When HgNiF3 [Pm-3m] (magnetic moments reversed on every other (111) plane) is calculated with PBEsol, the highest spin moment of any atom is 1.502 μB and the total energy minus that of the run with ferromagnetic starting moments is -243.8 meV per Ni atom.

We ran r2SCAN0 on MnTe [Cmc2_1] and found that its highest spin moment of any atom is 4.475 μB. Measurements on MnTe (NiAs type, P63/mmc) find an ordered moment of 5 μB (for Mn).

When Ni3NbP2 [Pm] is calculated with PBE, the highest spin moment of any atom is 0.000 μB.

We ran PBE on BiMnK [P4/nmm] and found that its highest spin moment of any atom is 3.843 μB. Measurements on it find an ordered moment of 4.5 μB (powder, for Mn, 8.5 K, neutron diffraction).

We ran LAK on TiHfCaEuO6 [F-43m] and found that its highest spin moment of any atom is 6.443 μB.

When Ba2OsGaO6 [Fm-3m] (on the lattice of Sr2OsGaO6) is calculated with HSEsol, the highest spin moment of any atom is 1.362 μB.

When VMn6TlO12 [C2/m] is calculated with r²SCAN, the highest spin moment of any atom is 3.830 μB.

When Pd3MnO4 [Pm-3n] is calculated with PBE+U, the highest spin moment of any atom is 4.650 μB.

When Mn2La2O3Se2 [I4/mmm] is calculated with MS2, the highest spin moment of any atom is 4.289 μB. Experiment gives Mn2La2O3Se2 (I4/mmm) an ordered moment of 4.147 μB (for Mn, 6 K, neutron powder diffraction).

When Zn4MnS5 [P3m1] (biaxially strained by -2.4% in the (11-20) plane, cell otherwise fixed) is calculated with PBEsol, the highest spin moment of any atom is 4.415 μB.

When Ca6CoNiTi2O12 [R32] is calculated with PBEsol, the highest spin moment of any atom is 2.459 μB.

We ran PBE+U on Cr2Cs2P2O7 [Imm2] and found that its highest spin moment of any atom is 2.970 μB.